With PBEsol, we obtain for AlBN2 in R3m (+1% biaxial strain in the (0001) plane) an energy relative to the unstrained cell of 2.768 meV/atom and a mean in-plane stress, positive in tension of 5.544 GPa.
Calculations on O₅Sc₂Sn in #36 with PBEsol (remark: without LO-TO splitting) yield a highest zone-center phonon of 675 cm-1.
Calculations on Sc₅TiW₂Zn₄ in #107 with PBEsol yield a density of states within about 0.4 eV of the Fermi level of 1.069 states/eV per atom and a highest zone-centre vibration of the computed cell of 252.6 cm⁻¹.
With r2SCAN+SOC, we obtain for A15 SnV₃ (-0.5% biaxial strain in the (001) plane) a volume of 14.9 Å³/atom. As measured, unstrained SnV3 (Pm-3n) has a volume of 14.99 Å³/atom (diffraction).
Calculations on CsK₂RbSb₂Zn in #160 with PBEsol yield an electron effective mass of 0.24 m_e.
Calculations on SiSn in #115 with r2SCAN (remark: without LO-TO splitting) yield a highest zone-center phonon of 402 cm-1.
Calculations on O₆PbRuSc₂ in #146 (-1% biaxial strain in the (0001) plane) with r2SCAN yield a volume of 12.6 Å³/atom.
Calculations on Bi₂GeSe₄ in #166 with r2SCAN+rVV10 (remark: without LO-TO splitting) yield a highest zone-center phonon of 188 cm-1.